optB86b-vdW run on 1T-SnSe2 (space group P-3m1) finished: mean atomic volume = 26.2 Å^3/atom; vs experiment: volume = 25.74 Å³/atom (diffraction)
r2SCAN+U run on LiNiMnO4 (space group P2/m) finished: mean atomic volume = 9.7 Å^3/atom
r²SCAN run on Ag1 Rh2 Zr6 (space group I4/mcm) finished: mean atomic volume = 20.2 Å^3/atom
r2SCAN+U run on GaCrWO6 (space group P42nm) finished: mean atomic volume = 10.4 Å^3/atom
GGA-PBE run on Al1 B6 Ti1 V1 (space group P-6m2) finished: mean atomic volume = 8.2 Å^3/atom
r²SCAN run on Bi3 Sm4 (space group I-43d) finished: mean atomic volume = 31.3 Å^3/atom
r²SCAN run on F8 Ge1 Pd1 (space group C2/c) finished: mean atomic volume = 12.3 Å^3/atom
GGA-PBE run on MgH2P2O5 (space group Fdd2) finished: mean atomic volume = 23.4 Å^3/atom
r2SCAN+rVV10 run on Ba1 Bi1 Cs1 (space group P6_3/mmc) finished: mean atomic volume = 43.1 Å^3/atom
r2SCAN+rVV10 run on Ba1 N1 O2 Ru1 (space group P4/mmm) finished: mean atomic volume = 12.8 Å^3/atom
GGA-PBEsol run on Ag1 Cd2 In1 Se4 (space group I-4) finished: mean atomic volume = 27.7 Å^3/atom
r2SCAN+rVV10 run on CaEu2H6 (space group P-62m) finished: mean atomic volume = 12.6 Å^3/atom